| crystal | space group | system | theory | remark | result | measured |
|---|---|---|---|---|---|---|
| PbSi$_4$C$_5$ | I$\bar{4}$, #82 | - | r²SCAN | - | lowest optical phonon at the zone centre (negative if imaginary) 190.1 cm⁻¹; mean lattice thermal conductivity at 300 K 108.3 W/(m K); lattice thermal conductivity across the c axis at 300 K 108.1 W/(m K); lattice thermal conductivity along the c axis at 300 K 108.8 W/(m K); mean lattice thermal conductivity at 300 K with a single isotope of each element 113.8 W/(m K) | - |
| Cu$_2$CdSiSSe$_3$ | Cm, #8 | uniaxial strain ∥ [100]: +0.8% | GGA-PBEsol | - | energy relative to the unstrained cell 0.311 meV/atom; uniaxial stress, positive in tension 0.591 GPa | - |
| RuAl$_2$ | I4/mmm, #139 | -2.25% strain along the [110] axis, no transverse cell relaxation | r²SCAN | - | energy relative to the unstrained cell 8.223 meV/atom; uniaxial stress, positive in tension -8.863 GPa | - |
| Ir$_2$GeSb | Pmc2$_1$, #26 | - | GGA-PBEsol | - | density of states within about 0.2 eV of the Fermi level 0.166 states/eV per atom; shear modulus (Hill average) 76.92 GPa; Young's modulus (Hill average) 201.6 GPa; Poisson's ratio (Hill average) 0.311; longitudinal speed of sound in a polycrystal 4.473 km/s; transverse speed of sound in a polycrystal 2.344 km/s | - |
| AgGaSe$_2$ (AGSe) | P$\bar{4}$m2, #115 | - | QSGW | - | computed band gap 1.50 eV | AgGaSe2 (chalcopyrite, I-42d): band gap = 1.83 eV (300 K) |
| AgC₂SeSO₆F₆ | P1 | - | HSE06+D3(BJ) | - | computed band gap 0.00 eV | - |
| ordered Sn$_{0.375}$Si$_{0.125}$Ge$_{0.5}$ | Cm, #8 | uniaxial strain ∥ [001]: +1.5% | vdW-DF3-opt2 | - | density of states within about 0.2 eV of the Fermi level 0.106 states/eV per atom | - |
| Sn$_6$SiO$_8$ | F$\bar{4}$3m, #216 | shear strain of +3.38% between the [110] and [001] directions | GGA-PBEsol | - | computed band gap 1.22 eV | - |
| Ni2SiO4 | Fd-3m | +0.8% biaxial strain in the (110) plane | Hartree-Fock | - | volume 9.6 Å³/atom | unstrained Ni2SiO4 (Fd-3m): volume = 9.30 Å³/atom (293 K, diffraction) |
| Sn$_4$GeSeTe$_4$ | R3m, #160 | - | r²SCAN | - | lattice constant a 4.376 Å; lattice constant c 56.01 Å; density 6.098 g/cm³; mean distance to the nearest neighbour 2.967 Å | - |
| LiYS$_2$ | R$\bar{3}$m, #166 | - | PBEsol on HSE06 bands + spin-orbit coupling | - | electron mobility at 300 K (mean over directions) 60.22 cm²/(V s); electron mobility at 300 K (in the basal plane) 63.71 cm²/(V s); electron mobility at 300 K (along c) 53.25 cm²/(V s) | - |
| In$_2$GaAlP$_4$ | P$\bar{4}$m2, #115 | - | r²SCAN | - | bulk modulus 78 GPa | - |
| Ag$_2$TeI$_4$ | I4/m, #87 | +1.6% biaxial strain parallel to (100) | HSE | - | computed smallest direct gap 2.478 eV; energy relative to the unstrained cell 1.134 meV/atom; mean in-plane stress, positive in tension 0.270 GPa | - |
| In$_4$NPAs$_2$ | Amm2, #38 | - | vdW-DF | doubtful: it includes the strain energy of another functional's geometry | energy of formation -0.02 eV/atom | - |
| Nb$_4$B$_2$SnP | P$\bar{6}$m2, #187 | - | HISS | - | density of states within about 0.2 eV of the Fermi level 0.297 states/eV per atom | - |
| Mg$_4$Se$_3$O | Pm$\bar{3}$m, #221 | - | GGA-PBEsol | - | volume 18.0 Å³/atom | - |